We ran r²SCAN on a Si5C(100) slab (I-4m2, No. 119) (H-passivated thin film, t = 3.6 Å) and found that its ionization potential (IP) is 4.46 eV.

When a Ni2Ge3(10-10) slab (P-3m1, No. 164) (t_film = 7.0 Å) is calculated with PBE, the surface energy is 0.97 J/m².

When In2Ga3N2As3 (Imm2, No. 44) is calculated with PBE, the mean atomic volume is 20.2 Å^3/atom.

We ran LAK on Ba2YNbO6 (Fm-3m) and found that its calculated VBM–CBM gap is 3.67 eV. Measurements on it find a band gap of 3.8 eV (powder, diffuse reflectance).

When a neutral P-on-Al antisite (PAl) (next to 1 As and 3 Sb) in Al6As2PSb3 (P31m, No. 157) (relative to the pure elements, supercell of 36 atoms) is calculated with SevenNet-0 (machine-learned potential), the energy of formation is 1.33 eV.

When Cd2Hg2MgZn3Se8 (Cm, No. 8) is calculated with PET-MAD-S 1.6 (machine-learned potential), the formation energy from the elements is -0.75 eV/atom.

We ran WC on a neutral P-site vacancy (VP) in KNiPS4 (P4_2/mnm, No. 136) (relative to the pure elements, supercell of 28 atoms) (remark: doubtful: it includes the strain energy of another functional's geometry) and found that its energy of formation is 3.11 eV.

When the (010) surface of TiMoAl6 (C2/m) (7.6 Å film) is calculated with r2SCAN+D3(BJ)-ATM, the electron work function is 4.43 eV.

When the (010) surface of Al6P2As3Sb (Cm) (18.2 Å film) is calculated with PET-OMat-S+D3(BJ) (machine-learned potential), the surface energy is 0.89 J/m².

When a Mg4Ni3(001) slab (C2/m, No. 12) (t_film = 10.7 Å) is calculated with AM05, the calculated VBM–CBM gap is 0.00 eV.

When a Sb substitutional on Si (SbSi) in titanium orthosilicate (F-43m, No. 216) (1-in-4 replacement) is calculated with r²SCAN (remark: doubtful: it includes the strain energy of another functional's geometry), the ΔE_sub is 6.41 eV.

When ZnGeO2 (Pm, No. 6) is calculated with MACE-MPA-0 (machine-learned potential), the mean atomic volume is 15.8 Å^3/atom.